Calculations on cubic FeLaBa2O6 in Fm-3m, #225 with HSE06 (remark: not the ground state) yield a calculated largest gap near EF of 2.153 eV, a calculated ε(lowest unoccupied) − ε(highest occupied) of 2.153 eV and a largest atomic spin magnetic moment of 2.846 μ_B.
With r2SCAN+SOC, we obtain for the trigonal Mo2W3Nb4 (10-10) surface in P-3m1, #164 (3.9 Å thin film) a N(E) within ~0.2 eV of EF of 0.967 states/eV per atom.
With r2SCAN, we obtain for the cubic Na2KP (110) surface in Fm-3m, #225 (7.6 Å thin film) a CBM depth below vacuum of 2.65 eV.
With r2SCAN+rVV10, we obtain for a neutral Si vacancy in Ni7Si in Fm-3m (32-atom cell, Ni-rich) a formation energy of 1.85 eV.
With BLYP, we obtain for a neutral Sc antisite on the Sb site in tetragonal ScSbO4 in I4_1md, #109 (supercell size: 24 atoms) a total magnetization of the cell of 1.925 μ_B and a largest atomic spin magnetic moment of 0.459 μ_B.
With r2SCAN, we obtain for the rhombohedral Ru3Ti2Sb2 (11-20) surface in R3m, #160 (8.7 Å thin film) a surface energy of 1.80 J m-2.
Calculations on Te incorporated on the Bi sublattice in trigonal BiNa2Cs in P-3m1, #164 (1 out of 8) with r2SCAN yield an energy of substitution of -1.21 eV.
With LAK, we obtain for the cubic zinc telluride (110) surface in F-43m, #216 (8.6 Å thin film) an ionisation energy of 5.39 eV. In the lab, it shows an ionisation energy of 5.76 eV ((110) face).
With PBEsol, we obtain for monoclinic AuPd3Lu in Cm, #8 a mean atomic volume of 16.6 Å³/atom.
With r2SCAN+SOC, we obtain for the cubic IrRuZrSc (110) surface in F-43m, #216 (11.4 Å thin film) a work function of 4.17 eV.
Calculations on the monoclinic PtCo2 (100) surface in C2/m, #12 (7.7 Å thin film) with PBEsol yield a N(E) within ~0.2 eV of EF of 1.167 states/eV per atom, a spin polarisation in the vicinity of the Fermi level of -64.87 % and a largest atomic spin magnetic moment of 2.017 μ_B.
Calculations on wolframite-type magnesium molybdate with HSE06 yield a length of lattice vector a of 4.691 angstrom, a b-axis lattice constant of 5.699 angstrom and a unit-cell edge length c of 4.871 angstrom.